First-principles data

| Crystal | Space group | Case | Functional | Remark | Net magnetic moment [μB per atom] | lab value |
|---|---|---|---|---|---|---|
| cubic YTiCl₆ | Fm-3m | - | r²SCAN | - | 0.12 | - |
| tetragonal ZrMn₂Pd₉ | P4/mmm | - | PBEsol+SOC | - | 0.71 | - |
| monoclinic AgMnInTe₃ | Cm | 120° spin spiral | HSE | - | 0.00 | - |
| tetragonal Ca₃Fe₂O₅Br₂ | I4/mmm | - | HSE06+D3(BJ) | - | 0.83 | - |
| tetragonal Mg₅PrLu₂ | I4/mmm | - | GGA-PBEsol | doubtful: the run may have ended in a false, metastable or unconverged electronic or spin state | 0.32 | - |
| SrRuO3 | I4/mcm | - | r2SCAN+rVV10 | - | 0.40 | SrRuO3 (orthorhombic perovskite, Pnma): saturation moment per atom 0.32 μB (single crystal, magnetization) |
| LaY2Co4Ga2 | C2/m | +0.75% uniaxial strain along [001] | r²SCAN | - | 0.57 | - |
| trigonal BaNiO₂ | P3₁21 | - | r²SCAN | - | 0.50 | - |
| RbCrTeO6 | P312 | at 5 GPa | M06-2X | - | 0.11 | - |
| orthorhombic CrTe₂ (chromium ditelluride) | Pnnm | - | r²SCAN | not the ground state | 0.00 | CrTe2 (P-3m1): saturation moment per atom 0.7 μB (magnetisation) |
| Mn4PdFe | Amm2 | - | GGA-PBEsol | doubtful | 0.22 | - |
| HoNiBi | F-43m | - | PBEsol+SOC | - | 1.23 | - |